DFT results

Compound & Symmetry & System & observed & Theory & Result \\
\hline
tungsten(IV) oxide & P4$_2$/mnm & - & WO2 (δ, P21/c): density 10.82 g/cm³ (theoretical (X-ray) density) & r2SCAN+U & theoretical density 10.23 g/cc; DOS(E$_F$) 0.051 per eV per atom \\
perovskite BaUS$_3$ & - & - & density 5.6 g/cm³ (GdFeO3 type, X-ray density, X-ray powder diffraction) & r²SCAN & theoretical density 5.49 g/cc; energy relative to competing phases -14 meV per atom; E$_{coh}$ 5.41 eV atom⁻¹ \\
cubic magnesium fluorozirconate & - & - & - & DD-r2SCANH with spin-orbit coupling & smallest vertical gap relative to the band gap E$_g$, both from DD-r2SCANH 0.00 eV \\
SmIr$_2$B & P6$_2$22 & - & - & PBE & formation energy from the elements -0.62 eV atom⁻¹ \\
CsCoO$_2$ & P2$_1$2$_1$2$_1$ & transition: Néel & - & PBE force theorem & paramagnetic Curie temperature θ$_p$ (force theorem) -810 K; magnon bandwidth W (force theorem) 180 meV; magnon velocity from the magnetic force theorem 56.9 km/s \\
iron dioxide & Pca2$_1$ & - & FeO2 (P1): volume 14.21 Å³/atom (diffraction) & r2SCAN+U & mean atomic volume 9.2 Å^3/atom \\
SnSi2Br4 & P-3m1 & - & - & r2SCAN+rVV10 & theoretical density 3.96 g/cc; energy relative to competing phases 85 meV per atom; E$_{coh}$ 3.31 eV atom⁻¹ \\
CsKFe$_2$S$_4$ & Cmc2$_1$ & - & - & r²SCAN & mean atomic volume 28.3 Å^3/atom \\